Computed values

DFT (r2SCAN) predicts that HfSn2S6 (P-31m) (lattice fixed to that of HfTi2S6) has a computed lowest direct bandgap of 1.497 eV.
DFT-PBEsol predicts that Na2Se (P-3m1) has a computed lowest direct bandgap of 1.344 eV.
DFT-PBEsol gives NaZnSeH (R-3m) a computed lowest direct bandgap of 2.045 eV.
DFT-PBEsol gives SiGeN2O (P1) a computed lowest direct bandgap of 3.655 eV.
evGW@r2SCAN gives wolframite-type ScTaO4 (P2/c) (-3% uniaxial strain along [010], other dimensions held) a computed lowest direct bandgap of 6.906 eV.
rMGGAC predicts that Al3As2Sb (P3m1) (at 4 GPa) has a computed lowest direct bandgap of 1.481 eV.
DFT (LDA) gives MgZnO2 (R3m) (+2% biaxial strain in (0001), no Poisson relaxation) a computed lowest direct bandgap of 1.657 eV. When MgZnO2 (alloy, P63mc) is measured, the band gap is 4.5 eV (film).
vdW-DF-cx predicts that Al7P2As5 (R3m) (on the lattice of Ga7P2As5) has a computed lowest direct bandgap of 2.284 eV.
DD-RSH-CAM gives InGa3N4 (R3m) a computed lowest direct bandgap of 1.941 eV. Experimentally, In0.25Ga0.75N (alloy, wurtzite, P63mc) has a band gap of 2.71 eV (film, spectroscopic ellipsometry).
DFT (r2SCAN) predicts that Mg3SSe2 (Immm) (at 2.5 GPa) has a computed lowest direct bandgap of 2.735 eV.
r2SCAN50 gives Ag2SiSe3 (P21/c) (-2.4% uniaxial strain along [010]) a computed lowest direct bandgap of 4.493 eV.
optB88-vdW predicts that InGaAl2N4 (R3m) (-1.2% biaxial strain in the (0001) plane) has a computed lowest direct bandgap of 1.172 eV.
evGW@r2SCAN predicts that ScGaAl2O6 (R3m) has a computed lowest direct bandgap of 6.073 eV.
DD-r2SCANH gives α-GeSe (Pnma) (-0.5% biaxial strain in the (001) plane) a computed lowest direct bandgap of 1.416 eV. When unstrained GeSe (Pnma) is measured, the smallest direct gap is 1.15 eV (single crystal, room-temperature absorption).
MGGAC gives HfOS (P4/nmm) a computed lowest direct bandgap of 1.800 eV.
hybrid DFT (HSE06) predicts that In4AlPSb4 (I-4m2) has a computed lowest direct bandgap of 0.600 eV and a hole effective mass mh* harmonically averaged over directions of 0.096 m0.